{"compound": "tetragonal lead bromide", "space_group": "P4_2/mnm", "system": "(100) slab, 17.6-Å-thick slab", "method": "DFT (PBEsol)", "surface energy σ [J m-2]": 0.1}
{"compound": "Pt2GaSb", "space_group": "Pmn21", "system": "(100) surface, 7.6 Å film", "method": "DFT (PBEsol)", "D(E) averaged from about 0.2 eV below to about 0.2 eV above EF [states/eV per atom]": 0.390}
{"compound": "Cd2AsBr", "space_group": "R3m", "system": "sheet, 4 layers", "method": "PBE+D3(BJ)", "calculated band gap Eg [eV]": 0.0}
{"compound": "Cd2TeSe", "space_group": "P-4m2", "method": "DFT (PBE)", "unit-cell parameter a [Å]": 4.537, "length of lattice vector c [Å]": 6.401, "ρ_calc [g cm⁻³]": 5.437, "average nearest-neighbour interatomic distance [Å]": 2.746, "mean bond length at the Cd site for 4-fold coordination [Å]": 2.778}
{"compound": "RuNiSi", "space_group": "Pm", "system": "neutral Si-on-Ru antisite (site 1 of 4), 24-atom cell", "method": "r2SCAN meta-GGA", "D(E) averaged from about 0.4 eV below to about 0.4 eV above EF [states/eV per atom]": 0.558}
{"compound": "MoWSi4", "system": "(100) film, film thickness ca. 8 Å, Miller indices {001} in the underlying tetragonal lattice, Al substitution at the outermost Si positions", "method": "DFT (PBE)", "workfunction [eV]": 3.3}
{"compound": "orthorhombic zirconium titanate", "space_group": "Pmma", "system": "(100) slab, 7.8-Å-thick slab", "method": "r²SCAN+rVV10", "calculated band gap Eg [eV]": 2.8, "measured": "bulk ZrTiO4 (alloy, Pbcn): band gap 3.65 eV (diffuse reflectance at room temperature)"}
{"compound": "rhombohedral AlGa2InO6", "space_group": "R3", "system": "neutral Al-on-In antisite, calculated in a cell of 40 atoms", "method": "DFT (PBEsol)", "calculated max. energy gap near EF [eV]": 2.628, "calculated ε(lowest unoccupied) − ε(highest occupied) [eV]": 2.628}
{"compound": "trigonal Pd2TiTe4Se2", "space_group": "P3m1", "system": "substitutional Cl on the Te site (site 1 of 4), 1 out of 16", "method": "PBE+D3(BJ)", "D(E) averaged from about 0.4 eV below to about 0.4 eV above EF [states/eV per atom]": 0.543}
{"compound": "orthorhombic molybdenum digermanide", "system": "(100) slab, 12.6-Å-thick slab", "method": "DFT-LDA", "remark": "doubtful: it includes the strain energy of another functional's geometry", "surface energy σ [J m-2]": 2.2}
{"compound": "orthorhombic sodium selenate", "space_group": "Fddd", "system": "(010) slab, 12.9-Å-thick slab", "method": "DFT (PBE)", "EA [eV]": 3.9}
{"compound": "HgSb2O6", "space_group": "P-31m", "method": "SevenNet-l3i5+D3(BJ) (machine-learned potential)", "atomic volume [Å^3/atom]": 14}
{"compound": "hexagonal tantalum nitride", "space_group": "P-62m", "system": "(10-10) slab, 10.6-Å-thick slab", "method": "r2SCAN meta-GGA", "remark": "doubtful: it includes the strain energy of another functional's geometry", "surface energy σ [J m-2]": 3.5}
{"compound": "monoclinic palladium diarsenide", "space_group": "C2/c", "system": "(001) slab, 13.3-Å-thick slab", "method": "DFT-LDA", "average nearest-neighbour interatomic distance [Å]": 2.421, "film thickness t from the outermost nuclear positions [Å]": 11.62, "minimum interatomic distance [Å]": 2.374}
{"compound": "beta-TaNO", "method": "LAK", "calculated smallest direct gap [eV]": 2.780, "measured": "smallest direct gap 2.67 eV (powder, optical)"}
{"compound": "rhombohedral rhodium trifluoride", "space_group": "R-3c", "system": "(11-20) slab, 12.2-Å-thick slab", "method": "PET-MAD-S 1.6 (machine-learned potential)", "surface energy σ [J m-2]": 1.4}
{"compound": "InGaPAs", "space_group": "R3m", "system": "(11-20) surface, 12.4 Å film", "method": "DFT (PBE)", "surface energy σ [J m-2]": 0.6}
{"compound": "monoclinic Si2Se3S", "space_group": "Cm", "method": "RPBE+D3", "remark": "doubtful: it includes the strain energy of another functional's geometry", "E_f [eV per atom]": -0.5}
{"compound": "TaVS4", "space_group": "P-6m2", "method": "PBE+D3(BJ)", "unit-cell parameter a [Å]": 3.234, "length of lattice vector c [Å]": 11.79}
{"compound": "Zn4SnSiO8", "space_group": "I-4", "system": "neutral Zn vacancy, 28-atom cell", "method": "DFT (PBEsol)", "average outward movement of the atoms coordinating the defect site [Å]": 0.096, "maximum atomic displacement in the host lattice [Å]": 0.223}
{"compound": "LT-PtTiGe", "method": "r²SCANh", "calculated band gap Eg [eV]": 1.7}
{"compound": "InGa2AlSb2As2", "space_group": "Cm", "method": "PET-OMAD-S (machine-learned potential)", "polycrystalline P-wave velocity [km s⁻¹]": 4.174, "speed of sound (shear waves, polycrystal) [km s⁻¹]": 2.329, "Debye temperature derived from elastic moduli [K]": 257.2}
{"compound": "orthorhombic MoWS4", "space_group": "Pmma", "system": "sheet, 2 layers thick", "method": "rVV10", "EA [eV]": 4.3}
{"compound": "LiNbO2", "space_group": "P63/mmc", "system": "(11-20) surface, 4.3 Å film", "method": "r2SCAN meta-GGA", "EA [eV]": 2.8}